Q: What does rev-vdW-DF2 give for As incorporated on the Se sublattice (As<sub>Se</sub>) in VZrS<sub>2</sub>Se<sub>2</sub> (space group No. 164) (12.5% As)?
A: The density of states within about 0.4 eV of the Fermi energy is 0.457 states/eV per atom, the spin polarization near E<sub>F</sub> is 34.27 %, the total spin magnetic moment of the cell is 2.939 μ_B and the highest spin moment of any atom is 1.007 μ_B.

Task: estimate the HSE12s result for the (010) surface plane of Fr<sub>2</sub>Zn<sub>2</sub>Te<sub>3</sub> (space group No. 12) (11.2 Å film) (remark: doubtful: the cell's symmetry or starting geometry may have kept it from a lower structure).
Answer: electron affinity (EA) 2.3 eV

Task: estimate the HSE result for ordered Ge<sub>2.5</sub>Si<sub>1.5</sub>C<sub>3</sub> (space group No. 8).
Answer: density of states within about 0.4 eV of the Fermi energy 0.091 states/eV per atom

Q: What does r²SCAN give for Tl substituting for Cd (next to 4 Se) in Cd2Zn2Se3Te (space group Pm) (25% Tl)?
A: The cell parameter a is 7.132 Å, the unit cell dimension b is 4.270 Å, the cell parameter along the c axis is 7.347 Å, the average distance from the dopant site to its 4 nearest neighbors is 2.826 Å and the change in cell volume per atom is 2.935 %.

Task: estimate the LDA result for Zn<sub>4</sub>CuAg<sub>3</sub> (space group No. 166).
Answer: volume per atom 14 Å^3/atom

Task: estimate the PET-OMat-S (machine-learned potential) result for TiAu<sub>2</sub>Cu (space group No. 123).
Answer: elastic constant C<sub>44</sub> 76.39 GPa and ν<sub>H</sub> 0.396

Task: estimate the r²SCAN result for Zn incorporated on the Ga sublattice (ZnGa) in Mg<sub>4</sub>RhGa (space group No. 140) (1 in 4).
Answer: cell parameter a 6.489 Å, cell parameter along the c axis 10.89 Å, average distance from the dopant site to its 10 nearest neighbors 2.794 Å and change in cell volume per atom -0.079 %

Task: estimate the GGA-PBEsol result for wulfenite (PbMoO<sub>4</sub>) (space group No. 88).
Answer: bulk modulus 75 GPa
Experiment gives it a bulk modulus of 64 GPa (scheelite, single crystal, single-crystal x-ray diffraction up to 4 GPa).

Task: estimate the rVV10 result for Au incorporated on the Sn sublattice (AuSn) (3-fold site) in Sn<sub>3</sub>O<sub>4</sub> (space group No. 14) (1 in 12) (remark: doubtful).
Answer: theoretical widest gap in the density of states around E<sub>F</sub> 0.479 eV
When Sn3O4 (P21/c) is measured, the band gap is 2.46 eV (powder, nanostructure, UV-vis diffuse reflectance).

Task: estimate the r²SCAN result for the (10-11) surface plane of Ba<sub>4</sub>Au<sub>3</sub> (space group No. 166) (9.4 Å film).
Answer: average nearest-neighbour interatomic distance 3.254 Å, film thickness (nucleus to nucleus) 8.438 Å and smallest interatomic separation 3.155 Å

Q: What does r²SCAN give for the (10-10) surface plane of AuBi (space group No. 194) (4.0 Å film)?
A: The density of states within about 0.2 eV of the Fermi energy is 0.256 states/eV per atom.

Q: What does GGA-PBEsol give for a neutral vacant W site (VW) in Nb<sub>6</sub>WRh (space group No. 200) (32-atom cell)?
A: The density of states within about 0.4 eV of the Fermi energy is 1.073 states/eV per atom.

Task: estimate the PET-MAD-S 1.6 (machine-learned potential) result for Sc incorporated on the Ir sublattice (ScIr) in Ba<sub>2</sub>IrO<sub>4</sub> (space group No. 139) (1 in 5).
Answer: ΔE<sub>sub</sub> -8.4 eV

Q: What does LDA give for the (010) surface plane of PdGa<sub>3</sub>Sn (space group No. 11) (7.8 Å film) (remark: doubtful: it includes the strain energy of another functional's geometry)?
A: The γ<sub>surf</sub> is 0.8 J/m^2.

Q: What does r2SCAN+SOC give for the (101) surface plane of Nb<sub>3</sub>B<sub>2</sub> (space group No. 127) (7.2 Å film)?
A: The density of states within about 0.2 eV of the Fermi energy is 0.510 states/eV per atom.

Q: What does GGA-PBEsol give for Mo<sub>4</sub>InGeC<sub>2</sub> (space group No. 187)?
A: The formation energy from the elements is -0.1 eV per atom.

Task: estimate the GGA-PBEsol result for N substituting for O in Cs4RbCuO2Se (space group P4/mmm) (1 in 8) (remark: doubtful).
Answer: theoretical widest gap in the density of states around E<sub>F</sub> 0.341 eV

Task: estimate the HSE result for the (10-10) surface plane of GaAl<sub>2</sub>P<sub>3</sub> (space group No. 157) (11.6 Å film).
Answer: VBM depth below vacuum 6.1 eV

Q: What does rev-vdW-DF2 give for vanadium incorporated on the Sn sublattice in cubic Nb<sub>3</sub>Sn (1 in 8)?
A: The density of states within about 0.4 eV of the Fermi energy is 1.071 states/eV per atom.

Q: What does LDA give for I incorporated on the S sublattice (IS) in orthorhombic SiS<sub>2</sub> (1 in 24)?
A: The total spin magnetic moment of the cell is 1 μ_B and the highest spin moment of any atom is 0.119 μ_B.

Q: What does r²SCAN give for a neutral Zn vacancy (site 2 of 3) in Pt2Cu3Zn3 (space group Pmmm) (32-atom cell)?
A: The average outward movement of the atoms coordinating the defect site is -0.045 Å and the maximum host-atom displacement is 0.125 Å.

Task: estimate the PET-OMAD-S (machine-learned potential) result for ordered Sr<sub>4</sub>Te<sub>0.5</sub>Se<sub>2.5</sub> (space group No. 12).
Answer: polycrystalline transverse sound velocity 2.145 km/s and elastic-constant Debye temperature T<sub>D</sub> 217.4 K

Task: estimate the r2SCAN+SOC result for Hf<sub>4</sub>TiCrC<sub>4</sub> (space group No. 12).
Answer: density of states within about 0.4 eV of the Fermi energy 0.554 states/eV per atom

Q: What does PET-OMat-S (machine-learned potential) give for CaMg<sub>2</sub>Au<sub>3</sub> (space group No. 123)?
A: The volume per atom is 20 Å^3/atom.

Q: What does GGA-PBEsol give for La2Ni2Zn (space group Immm)?
A: The density of states within about 0.4 eV of the Fermi energy is 0.799 states/eV per atom.

Q: What does r²SCAN give for TiAlCl<sub>6</sub> (space group No. 148)?
A: The volume per atom is 21 Å^3/atom.

Q: What does LAK give for the (10-10) surface of Pb4Cd2Se5Te (space group P-3m1) (7.4 Å film) (remark: doubtful: it includes the strain energy of another functional's geometry)?
A: The γ<sub>surf</sub> is 0.4 J/m^2.

Task: estimate the HSE result for Cu<sub>2</sub>Ga<sub>2</sub>SeTe<sub>3</sub> (space group No. 5).
Answer: theoretical widest gap in the density of states around E<sub>F</sub> 1.295 eV and theoretical occupied-unoccupied gap 1.295 eV

Q: What does r²SCAN give for a neutral vacant Ge site (VGe) (site 2 of 3) in ordered Sn<sub>0.125</sub>Ge<sub>0.875</sub> (space group No. 146) (32-atom cell)?
A: The average outward movement of the atoms coordinating the defect site is -0.334 Å and the maximum host-atom displacement is 1.000 Å.

Q: What does GGA-PBEsol give for the (001) surface of HfNb6Mo2 (space group C2/m) (9.3 Å film)?
A: The density of states within about 0.2 eV of the Fermi energy is 1.019 states/eV per atom.

Task: estimate the HISS result for GaAl<sub>4</sub>BN<sub>6</sub> (space group No. 143).
Answer: theoretical widest gap in the density of states around E<sub>F</sub> 6.338 eV and theoretical occupied-unoccupied gap 6.338 eV

Q: What does AM05 give for trigonal In<sub>2</sub>Zn<sub>2</sub>YLa (space group P-3m1, no. 164)?
A: The density of states within about 0.2 eV of the Fermi energy is 0.596 states/eV per atom.